Compound & Symmetry & System & Theory & Computed band gap [eV] & expt. \\
\hline
tetragonal GaCd$_2$NaS$_4$ & I$\bar{4}$2m, No. 121 & - & DD-r²SCANH & 3.46 & - \\
monoclinic Bi$_2$Sc$_6$SbS$_3$ & C2/m, No. 12 & uniaxial ε_[010] = +1.6%, ε$_⊥$ = 0 & DFT-HSE06 & 0.00 & - \\
orthorhombic KAu$_{2}$PSe$_{4}$ & I222, no. 23 & at 1.5 GPa & DFT (LDA) & 0.83 & - \\
V2Au & C2/m & - & r²SCAN+SOC & 0.00 & - \\
Sn5C3Si2 & Cm & - & TASK & 0.00 & - \\
rhombohedral Tl$_2$FBr & R$\bar{3}$m, No. 166 & - & SG4 & 1.34 & - \\
tetragonal Sc$_2$CaSe$_4$ & I422, No. 97 & - & DD-r²SCANH & 2.57 & - \\
monoclinic TaGaSr$_2$O$_6$ & C2/m, No. 12 & - & TPSSh & 5.11 & - \\
rhombohedral TiSHI & R3m, No. 160 & - & HSE06+D3 & 1.50 & - \\
cubic InCuAuHf & F$\bar{4}$3m, No. 216 & cell parameters taken from HfPdCuIn & WC & 0.00 & - \\
NaLuAs2O6 & R3 & - & HISS & 2.69 & - \\
beta-SeO$_2$ & - & +1.6% biaxial (001) strain at constant perpendicular cell length & GW (G0W0@r²SCAN) & 5.58 & - \\
cubic CuTi$_3$ & Pm$\bar{3}$n, No. 223 & cell parameters taken from Ti$_3$Pd & vdW-DF-cx & 0.00 & - \\
hexagonal ordered ZrAgGa$_{0.5}$Al$_{0.5}$ & P$\bar{6}$m2, No. 187 & - & DFT-PBEsol & 0.00 & - \\
tetragonal CdLi$_2$I$_4$ & I$\bar{4}$2m, No. 121 & - & B3LYP+SOC & 3.96 & - \\
cubic IrPtTiMg & F$\bar{4}$3m, No. 216 & - & DFT-HSE06 & 0.00 & - \\
triclinic ordered Al$_{0.5}$Ga$_{1.5}$Se$_3$ & P1, No. 1 & cell parameters taken from AlGa$_3$S$_6$ & DFT-r2SCAN & 1.67 & - \\
orthorhombic ordered HgS$_{0.75}$Se$_{0.25}$ & Pmn2$_1$, No. 31 & - & DFT-HSE06 & 0.30 & - \\
AuPbTeF & P4/nmm & at 6 GPa & DFT (LDA) & 0.25 & - \\
orthorhombic InIrS & Pmn2$_1$, No. 31 & - & DD-PBE0 & 0.63 & - \\
trigonal CoSF & P3m1, No. 156 & - & DFT-HSE06 & 2.98 & - \\
trigonal ordered HfS$_{1.25}$Te$_{0.75}$ & P3m1, No. 156 & cell parameters taken from Ti$_4$S$_5$Te$_3$ & DFT-r2SCAN & 0.00 & - \\
orthorhombic Al$_3$PtRhRu & Amm2, No. 38 & - & DFT-HSE06 & 0.00 & - \\
tetragonal ordered BeZn$_{0.5}$Hg$_{0.5}$S$_2$ & P$\bar{4}$2m, No. 111 & (001) in-plane biaxial strain of +1% & AK13 & 2.78 & - \\
tetragonal ordered FeRh$_3$Al$_{0.5}$Ga$_{1.5}$ & I4mm, No. 107 & - & DFT-HSE06 & 0.00 & - \\
MgSiO3 & C2/m & - & optB88-vdW & 4.39 & MgSiO3 (enstatite, Pbca): band gap 8.8 eV (300 K, normal-incidence specular reflectance) \\
rhombohedral NiCo$_3$NbTa & R3m, No. 160 & - & DFT-HSE06 & 0.00 & - \\
Zr3SSe5 & P3m1 & at 2 GPa & r²SCAN+D3(BJ) & 0.43 & - \\
tetragonal Nb$_2$Si & I4/mcm, No. 140 & - & DFT-HSE06 & 0.00 & - \\
orthorhombic SiSeS & I2$_1$2$_1$2$_1$, No. 24 & - & HSE12 & 3.88 & - \\
GeO2 & P21/c & - & DFT-PBEsol & 3.47 & GeO2 (rutile, P42/mnm): band gap 4.68 eV (10 K, optical absorption) \\
Zr2RuZn & P4/mmm & - & r²SCAN+rVV10 & 0.00 & - \\